DFT results

optB88-vdW gives Sn3SSe5 in P3m1 a volume of 27 Å³/atom. SevenNet-l3i5 (machine-learned potential) predicts that scandium lead tantalum oxide (ScPb2TaO6) in Amm2 (remark: without LO-TO splitting) has a highest zone-center phonon frequency of 709 cm-1. In experiments on ScPb2TaO6 (Fm-3m), the highest zone-centre phonon is 830 cm⁻¹ (Raman scattering). PET-OMat-S (machine-learned potential) gives bismuth aluminum oxide (BiAlO3) in P63/mmc (at the lattice parameters of InAlO3) (remark: without LO-TO splitting) a highest zone-center phonon frequency of 961 cm-1. DFT-PBE predicts that Ni2NH in P-4m2 (at p = 8 GPa) has a mean Fermi velocity of 1.850 10⁵ m/s. GW (G₀W₀@PBEsol) gives 3R-WS2 in R3m (under biaxial strain of -4.5% in the (0001) plane, other dimensions fixed) a calculated smallest direct gap of 2.484 eV. As measured, unstrained WS2 (3R, R3m) has a smallest direct gap of 2.06 eV (77 K, A exciton transition energy, exciton binding not added). PET-OMAD-S (machine-learned potential) predicts that Al5PAs4 in R3m (+3% biaxial strain in the (0001) plane) has a volume of 23 Å³/atom. vdW-DF-cx predicts that Pd2CuSn in Pmm2 has a formation energy of -0.3 eV/atom. DFT (LDA) gives ordered In0.75Ga0.25Se in I-42m (+1% (001) biaxial strain) an energy relative to the unstrained cell of 0.949 meV/atom and a mean in-plane stress, positive in tension of 0.610 GPa. DFT-PBEsol predicts that intermetallic Ag3Zn3Ga2 in Amm2 (remark: doubtful) has a density of states within about 0.2 eV of the Fermi level of 0.260 states/eV per atom. PBE+D3(BJ) gives SnHfSSe3 in P3m1 a mean electron effective mass of 0.39 m_e. PBE+D3(BJ) gives intermetallic Ca2Cu in Pnma a density of states within about 0.4 eV of the Fermi level of 0.771 states/eV per atom. WC predicts that SiC in P63/mmc has a formation energy of 0.5 eV/atom. Experimentally, SiC (F-43m) has a formation enthalpy of -73.19 kJ/mol (298.15 K). PET-OMAD-S (machine-learned potential) predicts that lithium tin lead iodide (Li2SnPbI6) in P4/m has a formation energy of -0.8 eV/atom. optB88-vdW gives WTiO4 in I-4m2 a calculated band gap of 0.0 eV. GW (G₀W₀@PBE) predicts that Li3PS2Se2 in Fmm2 (under uniaxial strain of -4.5% in the [001] direction) has a calculated smallest direct gap of 3.159 eV. DFT-r2SCAN gives LiGa3 in Pm-3m a Poisson's ratio (Hill average) of 0.307, a longitudinal speed of sound in a polycrystal of 4.047 km/s, a transverse speed of sound in a polycrystal of 2.136 km/s and an elastic Debye temperature of 281.2 K. PET-OMAD-S (machine-learned potential) predicts that HfSi5Ge5C in Cm has a bulk modulus of 88 GPa. PBE+D3(BJ) predicts that tin oxide (SnO) in Pmn21 has a mean electron effective mass of 0.31 m_e. DFT-PBEsol gives hafnium nitride (HfN) in P63/mmc (+3.6% strain along the [0001] axis, no transverse cell relaxation) a lowest optical phonon at the zone centre (negative if imaginary) of 117.8 cm⁻¹. PBE+U gives lithium manganese gallium oxide (Li4Mn3GaO8) in C2 a formation energy of -2.2 eV/atom. CHGNet 0.3.0 (machine-learned potential) gives CuTiO2 in R-3m a volume of 12 Å³/atom. DFT-PBEsol gives yttrium tantalum copper silicide (YTaCu2Si4) in P4mm (+0.8% (110) biaxial strain) a density of states within about 0.2 eV of the Fermi level of 0.276 states/eV per atom, an energy relative to the unstrained cell of 1.607 meV/atom and a mean in-plane stress, positive in tension of 2.139 GPa. SevenNet-0+D3(BJ) (machine-learned potential) gives MoSeS in C2/m (+2% (100) biaxial strain) a volume of 19 Å³/atom. PET-MAD-S 1.6 (machine-learned potential) gives CoCuSi4 in R-3m a volume of 13 Å³/atom.